Calculated properties

formula  space group  functional  result  experiment
Fe<sub>7</sub>Si<sub>4</sub>O<sub>16</sub>  P2<sub>1</sub>/c  r²SCAN+U  shear modulus of elasticity 61 GPa; elastic modulus (E) 160 GPa  -
(001)-oriented CuAlSnS<sub>4</sub> surface  Imma  r2SCAN meta-GGA  E<sub>surf</sub> 0.50 J/m^2  -
MgZr<sub>2</sub>O<sub>5</sub>  C2/c  r2SCAN meta-GGA  calculated band gap 4.81 eV  -
CrB-type ScSi  Cmcm  r2SCAN meta-GGA  net magnetization 0.00 Bohr magnetons per atom  -
(101)-oriented beta-BiI surface  C2/m  r²SCAN+rVV10  E<sub>surf</sub> 0.15 J/m^2  -
MnSc<sub>2</sub>O<sub>4</sub>  Fd-3m  HSE06 hybrid DFT  calculated band gap 4.48 eV  -
CaPbTi<sub>2</sub>O<sub>6</sub>  Amm2  r2SCAN meta-GGA  net magnetization 0.00 Bohr magnetons per atom  -
Ti<sub>4</sub>As<sub>3</sub>  I-43d  DFT (PBEsol)  net magnetization 0.00 Bohr magnetons per atom  -
BaNiN  Pnma  r2SCAN meta-GGA  net magnetization 0.00 Bohr magnetons per atom  -
(100)-oriented Ca<sub>4</sub>Rh<sub>7</sub>Bi<sub>6</sub> surface  Im-3m  r2SCAN meta-GGA  E<sub>surf</sub> 1.10 J/m^2  -
wolframite-type InVO4  P2/c  r2SCAN meta-GGA  net magnetization 0.00 Bohr magnetons per atom  -
(11-1)-oriented IrSb<sub>2</sub> surface  P2<sub>1</sub>/c  r2SCAN meta-GGA  E<sub>surf</sub> 1.28 J/m^2  -
ZrFe5Si3  P21/m  r2SCAN meta-GGA  volumetric mass density 6.55 g/cm³; energy above the convex hull of competing phases 16 meV atom⁻¹; cohesion energy 5.17 eV/atom; DOS(E<sub>F</sub>) 0.45 per eV per atom  -
(100)-oriented Ag<sub>3</sub>(SeO<sub>4</sub>)F surface  P-43m  r2SCAN meta-GGA  E<sub>surf</sub> 0.37 J/m^2  -
(321)-oriented Nb<sub>8</sub>Mn surface  I4/mmm  r2SCAN meta-GGA  E<sub>vac</sub> − E<sub>F</sub> 3.80 eV  -
Zr3Te2S4  P3m1  r²SCAN+rVV10  K<sub>0</sub> 33 GPa  -
(012)-oriented SrAl<sub>2</sub>SiO<sub>3</sub>N<sub>2</sub> surface  P2<sub>1</sub>2<sub>1</sub>2<sub>1</sub>  r2SCAN meta-GGA  E<sub>surf</sub> 1.73 J/m^2  -
hexagonal InGaO<sub>3</sub>  -  r²SCAN+rVV10  K<sub>0</sub> 202 GPa  -
CoNi<sub>4</sub>Be  P4/mmm  r2SCAN meta-GGA  K<sub>0</sub> 215 GPa  -
Cu2GaBSe4  I-4  HSE06 hybrid DFT  calculated band gap 2.11 eV  -
TaAu2  P6/mmm  r2SCAN meta-GGA  volumetric mass density 18.61 g/cm³; energy above the convex hull of competing phases 49 meV atom⁻¹; cohesion energy 4.94 eV/atom; DOS(E<sub>F</sub>) 0.27 per eV per atom  -
Sr<sub>2</sub>NiMoO<sub>6</sub>  I4/m  r²SCAN+U  largest local moment 1.70 μB; magnetization 0.00 T; energetic preference for ferromagnetism over the lowest-lying alternative ordering -17 meV per magnetic atom  ordered moment 1.88 μB (for Ni, at 20 K, by neutron diffraction, on a powder)
Sr2P2S6  P21/c  GW (G0W0 from r²SCAN)  calculated band gap 5.10 eV  -
HfTi<sub>3</sub>As<sub>2</sub>  I4mm  PBEsol+DMFT at 600 K with a fixed double counting, paramagnetic  DMFT gap in the paramagnetic phase 0.0 eV; DMFT mass renormalization 1.25; DMFT electronic specific heat coefficient per formula unit 10.0 mJ/(mol K²); largest unscreened (instantaneous) local moment along one axis within DMFT 1.65 μB; DMFT long-time local moment along one axis in the paramagnetic state, maximum over sites 0.20 μB  -